LDA gives HfS4V in P2/m, no. 10 a net spin moment of 0.17 μB per atom.
r2SCAN gives Cs2Hg3Ti2S8 in P-1 a formation enthalpy of -1.06 eV atom⁻¹.
r2SCAN predicts that AgMgPdZn in F-43m, no. 216 has a near-Fermi-level density of states (DOS, window half-width ≈ 0.2 eV) of 0.309 states/eV per atom, a Fermi velocity averaged over the Fermi surface of 11.57 10⁵ m/s, a directionally averaged bare plasma frequency of 8.610 eV and a direction-averaged ρλ of 8.078 10⁻¹⁶ Ω m².
In experiments on CdTe (F-43m), the volume is 34.01 Å³/atom (diffraction). PBEsol gives CdTe in P42/mnm, no. 136 a mean atomic volume of 36.0 Å3/atom.
PBEsol predicts that delafossite AgAlO2 in R-3m (+2.4% biaxial strain in the (10-10) plane) has an ε(0) of 11.1.
GW (G₀W₀@r²SCAN) predicts that BrCl2Sb in P1, no. 1 has a calculated smallest direct gap of 3.735 eV.
HSE06 predicts that As10P2Ru3 in P-1, no. 2 has a highest Γ-point phonon frequency of the simulation cell of 409.3 cm⁻¹ and a mixing enthalpy with respect to P-1 RuP4 and P-1 RuAs4 of 23.75 meV atom⁻¹.
HISS predicts that BiMoSb in I4/mmm, no. 139 (+0.5% (001) biaxial strain) has a near-Fermi-level density of states (DOS, window half-width ≈ 0.2 eV) of 0.417 states/eV per atom.
PBEsol gives orthorhombic GeNi (+0.8% (010) biaxial strain) a lowest ω_opt(Γ) (< 0 if imaginary) of 106.7 cm⁻¹.
In experiments on CdO (Fm-3m), the volume is 12.95 Å³/atom (diffraction). LDA predicts that CdO in Fm-3m, no. 225 has a mean atomic volume of 12.7 Å3/atom.
HSE06 gives CSi3Sn2 in Imm2, no. 44 a transverse acoustic velocity v_T in polycrystalline form of 3.440 km/s and a Debye temperature from elastic constants of 415.7 K.
r2SCAN predicts that Ta3W5 in Cmmm, no. 65 has a calculated band gap E_g of 0.00 eV.
r²SCAN+D3(BJ)-ATM predicts that Mg5S4Te in I-4m2, no. 119 has a mean atomic volume of 24.3 Å3/atom.
r²SCAN+D3(BJ) predicts that SeTe3V8 in I4mm, no. 107 has a mean atomic volume of 17.5 Å3/atom.
PBEsol gives F6HHfTl in P1, no. 1 a lowest ω_opt(Γ) (< 0 if imaginary) of 25.98 cm⁻¹.
PBEsol predicts that PtRhZr in P63/mmc, no. 194 has a mean atomic volume of 16.2 Å3/atom.
r2SCAN gives VCo3Zn2 in P4/mmm (remark: without LO-TO splitting) a highest-frequency Γ mode without LO–TO splitting of 303 cm⁻¹.
TM gives Ag3InSb2 in I4/mmm, no. 139 (remark: doubtful) a near-Fermi-level density of states (DOS, window half-width ≈ 0.2 eV) of 0.378 states/eV per atom.
optPBE-vdW predicts that In in R-3m, no. 166 has a near-Fermi-level density of states (DOS, window half-width ≈ 0.2 eV) of 0.558 states/eV per atom.
AM05 predicts that BaLa3Pd in Pm-3m, no. 221 has a mean atomic volume of 39.1 Å3/atom.
r2SCAN predicts that AgMgPdSr in R3m, no. 160 has a mean atomic volume of 24.6 Å3/atom.
SG4 predicts that Au4Si in I-42m (-4.5% uniaxial strain along [110]) has a near-Fermi-level density of states (DOS, window half-width ≈ 0.2 eV) of 0.130 states/eV per atom and a uniaxial normal stress (compression negative) of -3.491 GPa.
AM05 predicts that Cu2MgO2S2Sr2 in I4/mmm, no. 139 has an effective mass of electrons of 0.25 m_0.
SOGGA11 gives C2MgMnO6 in R-3, no. 148 ((10-10) in-plane biaxial strain of -1.5%, no out-of-plane cell relaxation) a net spin moment of 0.50 μB per atom.